InSbSe4 (#12) by rVV10 → volume 27.1 Å3/atom
CaB6 (#221) by DFT (PBEsol) → modulus of rigidity (Hill average) 84.16 GPa, E_Hill 213.4 GPa, single-crystal elastic constant C11 440.4 GPa, single-crystal elastic constant C12 9.61 GPa, single-crystal elastic constant C44 39.40 GPa, ν_VRH 0.268; vs experiment: Young's modulus = 451 GPa (298 K)
ordered LuSe0.25S0.75 (#65) by r2SCAN meta-GGA → volume 20.1 Å3/atom
Na2Fe2OSe2 (#139), up-down-up-down spin configuration by GAM → density of states N(E) averaged over approximately EF ± 0.4 eV 0.396 states/eV per atom, max. atomic spin moment ms 3.436 μB, relative energy ΔE (FM start = 0) -5.809 meV per Fe atom; vs experiment: Na2Fe2OSe2 (I4/mmm): ordered moment = 3 μB (powder, for Fe, 57Fe Mössbauer hyperfine field extrapolated to 0 K)
C2N4O4Te3 (#15) by r²SCAN+D3(BJ) → volume 17.5 Å3/atom
Ga4Al2As3Sb3 (#156), +3% equibiaxial strain in (0001) by HSE06 hybrid DFT → calculated lowest direct bandgap 0.232 eV
K3MgZn2As3O12 (#5) by HSE06 hybrid DFT (remark: doubtful: it includes the strain energy of another functional's geometry) → formation energy from the elements -1.77 eV atom⁻¹
Au4GeSb3 (#221) by DFT (PBEsol) → calculated E_gap 0.00 eV
YMn3Ga9 (#12), +3% strain along [001], no Poisson relaxation by DFT (PBEsol) → magnetic moment 0.38 μB/atom
VPt2Al4 (#166) by DFT (PBEsol) (remark: not the ground state) → transverse sound velocity vt of the polycrystalline aggregate 3.071 km/s, Debye characteristic temperature from elastic data 410.4 K
YScSe (#129), +0.8% equibiaxial strain in (001) by MACE-MPA-0 (machine-learned potential) → strain energy per atom 1.359 meV per atom, average of the two in-plane principal stresses (tension taken as positive) 1.224 GPa
CaZrPb2O6 (#216) by SevenNet-l3i5 (machine-learned potential) → formation energy from the elements -1.93 eV atom⁻¹
TiMoPdSi3 (Amm2) by DFT (PBEsol) → formation energy from the elements -0.43 eV atom⁻¹
NbW4Mo2 (Cm) by LDA+SOC → density of states N(E) averaged over approximately EF ± 0.2 eV 0.451 states/eV per atom
Mg6TiS8 (#225) by DFT (PBEsol) → calculated lowest direct bandgap 1.287 eV
Ni3AgCuGa3 (#25) by SCAN → calculated E_gap 0.00 eV
Au2SnSb2 (#166), -1.5% equibiaxial strain in (0001) by DFT (PBEsol) (remark: doubtful) → strain energy per atom 1.269 meV per atom
ordered Mg0.25Cd0.25Hg0.5Te (#160) by r2SCAN meta-GGA → formation energy from the elements -0.50 eV atom⁻¹
Zr3Co2Ga3 (#189), +6.75% [1-100]/[0001] shear strain by CHGNet 0.3.0 (machine-learned potential) → strain energy per atom 4.147 meV per atom, shearing stress 1.256 GPa
alpha-Al4SiC4, -1% equibiaxial strain in (0001) by DFT (PBEsol) → electron effective mass m* 0.32 m0
CaCoNiGa2 (#131) by DFT (PBEsol) → volume 16.1 Å3/atom
CaAg6Ge2 (P4/mmm), -2% biaxial strain in the (001) plane by HSE06 hybrid DFT → density of states N(E) averaged over approximately EF ± 0.2 eV 0.255 states/eV per atom, average of the two in-plane principal stresses (tension taken as positive) -1.765 GPa
CaGaAsO (#186) by HISS → volume 18.8 Å3/atom
Ca2Rh2Zn (#71) by DFT (PBEsol) → Debye characteristic temperature from elastic data 283.1 K
ScTiHfN (#164) by SCAN+rVV10 → volume 15.8 Å3/atom
TaRu (#123), uniaxial strain ∥ [001]: +1.5% by r2SCAN meta-GGA (remark: doubtful: two programs disagree under PBEsol) → imaginary refractive index (193 nm) 3.281
C16H10HgN4O2 (#2), 3 GPa by r²SCAN+D3(BJ) → mh* (harmonic average over directions) 1.322 m0
LaMnSbO6 (#149), +1% equibiaxial strain in (0001) by r²SCAN+rVV10 → magnetic moment 0.33 μB/atom
AuGaGeSe4 (I-4) by GAM → mh* (harmonic average over directions) 1.298 m0
Mn2O3 (#148), -3% equibiaxial strain in (0001) by SCAN+rVV10 → max. atomic spin moment ms 4.643 μB; vs experiment: unstrained Mn2O3 (Pbca): ordered moment = 3.5 μB (for Mn, 2 K, neutron powder diffraction)
SrPd4O8 (#166), -3% equibiaxial strain in (0001) by r2SCAN meta-GGA → strain energy per atom 18.55 meV per atom, average of the two in-plane principal stresses (tension taken as positive) -6.655 GPa
Ca3In2O6 (I4/mmm) by LAK → electron effective mass m* 0.35 m0